DFT results

MoWS₂Se₂ in #187 ((0001) plane strained biaxially by -3.6%, remaining dimensions unchanged) was studied in HSE06@PBE, where its theoretical energy band gap equals 1.36 eV. Measurements on MoWS2Se2 (alloy, P63/mmc) find an optical gap of 1.74 eV (nanostructure, UV-Vis absorbance).
Within rigid-ion Morse (force field), ZrTiMg₂O₆ in #146 is found to have a min. optical phonon freq. at Γ (imag. as negative) of 207.3 cm-1.
Within GGA-PBEsol, magnesium titanium trioxide (MgTiO₃) in #12 ((001) plane strained biaxially by +3%, remaining dimensions unchanged) is found to have a theoretical direct band gap of 2.857 eV. As measured, unstrained MgTiO3 (geikielite, R-3) has a band gap of 3.7 eV.
Within PET-OMat-S (machine-learned potential), PtCo2Si6 in P-3m1 (remark: without LO-TO splitting) is found to have an ω_max(Γ) of 379 cm-1.
Within MACE-MPA-0 (machine-learned potential), ordered Zr₀.₅Ti₀.₅Si in #47 (under an applied pressure of 3 GPa) is found to have a cell volume per atom of 16.0 Å³ per atom.
Within LDA+U, ZnCdSe2 in P3m1 (+3.6% biaxial strain in the (0001) plane) is found to have a theoretical energy band gap of 0.80 eV. When unstrained ZnCdSe2 (alloy, F-43m) is measured, the band gap is 2.1 eV (experimental value quoted from Adachi's 2009 compilation).
Within PET-MAD-S 1.6 (machine-learned potential), Heusler InAg₂Li in #225 is found to have a G_VRH of 17.34 GPa, an isotropic Young's modulus in the Voigt–Reuss–Hill (VRH) scheme of 47.67 GPa, a C11 of 68.96 GPa, a C12 of 60.38 GPa, a C44 of 39.57 GPa and a ν_H of 0.374.
pyrite iridium(IV) oxide ((111) plane strained biaxially by +2%, remaining dimensions unchanged) was studied in PET-OMat-S (machine-learned potential) (remark: without LO-TO splitting), where its ω_max(Γ) equals 634 cm-1. As measured, unstrained IrO2 (rutile, P42/mnm) has a highest zone-centre phonon of 752 cm⁻¹ (A1g, highest of Raman-active modes only, Raman scattering).
orthorhombic Cu₃AsS₄ ((001) plane strained biaxially by -0.8%) was studied in r²SCAN, where its maximum first-shell S–neighbour separation r_max equals 2.297 Å and its strain perpendicular to the (001) plane equals 0.439 %.
Within WC, In₃P₂As in #156 is found to have a theoretical direct band gap of 0.215 eV.
Within GGA-PBEsol, Sn₈Cu₃Au₅ in #164 is found to have a unit-cell edge length a of 4.256 Å, a c-axis length of 21.23 Å, a crystallographic density D_x of 10.59 g/cm^3 and a mean distance to the closest neighbouring atom of 2.675 Å.
Within GGA-PBE, Pb2ZrTiO6 in Pmm2 (+3.6% biaxial strain in the (001) plane) is found to have a unit-cell edge length a of 4.170 Å, a b lattice parameter of 8.257 Å, a c-axis length of 4.213 Å, a crystallographic density D_x of 7.434 g/cm^3, a mean distance to the closest neighbouring atom of 2.062 Å and a shortest Pb nearest-neighbour distance of 2.481 Å.
TiSi in Cmmm (-1% biaxial strain in the (010) plane) was studied in MACE-MPA-0 (machine-learned potential), where its energy relative to the unstrained structure equals 1.789 meV/atom and its average of the two in-plane principal stresses (tension taken as positive) equals -2.161 GPa.
Within GGA-PBE, magnesium tin nitride (MgSnN₂) in #156 is found to have a min. optical phonon freq. at Γ (imag. as negative) of 132.1 cm-1.
AlRhRuTa in #99 was studied in GGA-PBEsol, where its crystallographic density D_x equals 11.90 g/cm^3, its mean distance to the closest neighbouring atom equals 2.608 Å, its unit-cell edge length a equals 2.993 Å, its c-axis length equals 6.416 Å and its mean distance between the rhodium site and the 14 closest atoms equals 2.847 Å.
Within GGA-PBEsol, aluminium arsenide (AlAs) (under an applied pressure of 1 GPa) is found to have a unit-cell edge length a of 5.656 Å, a crystallographic density D_x of 3.741 g/cm^3, a mean distance to the closest neighbouring atom of 2.449 Å, a shortest As nearest-neighbour distance of 2.449 Å, a maximum first-shell As–neighbour separation r_max of 2.449 Å and a change in cell volume of -1.330 %. When AlAs (F-43m) at ambient pressure is measured, a = 5.662 Å. When AlAs (cubic, F-43m) at ambient pressure is measured, the density is 3.76 g/cm³ (300 K).
Within r²SCAN, SnMgGe₂Sb₄ in #8 (uniaxial strain ∥ [010]: -3%) is found to have a maximum first-shell Mg–neighbour separation r_max of 3.431 Å and an average Poisson strain of 0.444 %.
AlLiCl₂Br₂ in #8 was studied in PBE+D3(BJ), where its formation enthalpy equals -1.60 eV atom⁻¹.
Within r²SCAN, Al₂GaYN₄ in #12 (uniaxial strain ∥ [100]: +0.5%) is found to have a conduction-band effective mass of 0.48 mₑ.
Sb₂WO₆ in #41 ((001) plane strained biaxially by -3%) was studied in LDA (remark: doubtful), where its energy relative to the unstrained structure equals 16.99 meV/atom.
Within r²SCAN, Al₂GaSc₂N₅ in #166 (in the unit cell of Sc₂InAl₂N₅) is found to have a hole conductivity effective mass (directional harmonic mean) of 0.613 mₑ.
Within r²SCAN, tetragonal perovskite barium titanium oxide is found to have a theoretical direct band gap of 2.703 eV. When it is measured, the smallest direct gap is 3.13 eV (tetragonal, single crystal, 298 K, from k^2 extrapolation, optical absorption edge).
lithium osmate (LiOsO₃) in #167 ((0001) plane strained biaxially by +3%) was studied in PET-OMAD-S (machine-learned potential), where its energy relative to the unstrained structure equals 14.34 meV/atom and its average of the two in-plane principal stresses (tension taken as positive) equals 7.660 GPa.
NbTaCN in #156 was studied in GGA-PBEsol, where its formation enthalpy equals -0.84 eV atom⁻¹.
Pt2S2SeTe in P3m1 was studied in rVV10, where its cell volume per atom equals 21.8 Å³ per atom.
Within PET-OMat-S (machine-learned potential), PtZr₃S₈ in #166 ((112̄0) plane strained biaxially by -1%) is found to have a cell volume per atom of 22.3 Å³ per atom.
Within GGA-PBE, Ta2PtCu in P4/mmm is found to have a formation enthalpy of -0.12 eV atom⁻¹.
Cd₂SrPAs in #99 was studied in r²SCAN, where its crystallographic density D_x equals 4.963 g/cm^3, its mean distance to the closest neighbouring atom equals 2.727 Å, its unit-cell edge length a equals 4.421 Å, its c-axis length equals 7.162 Å and its mean distance between the cadmium site and the 8 closest atoms equals 2.938 Å.
CaHfCd2Sn4 in P4/mmm was studied in GGA-PBEsol, where its cell volume per atom equals 23.2 Å³ per atom.
2H delafossite copper(I) gallium oxide ((0001) plane strained biaxially by -1%) was studied in GGA-PBE (remark: without LO-TO splitting), where its ω_max(Γ) equals 721 cm-1. Measurements on unstrained CuGaO2 (rhombohedral delafossite, R-3m) find a highest zone-centre phonon of 729 cm⁻¹ (Raman spectroscopy).
Within GGA-PBEsol, LiC in #71 ((001) plane strained biaxially by -2.4%) is found to have a theoretical energy band gap of 2.93 eV.
cubic Laves phase Ni₂La ((111) plane strained biaxially by +1.5%) was studied in r²SCAN, where its cell volume per atom equals 16.5 Å³ per atom. Experimentally, unstrained Ni2La (Fd-3m) has a volume of 16.56 Å³/atom (diffraction).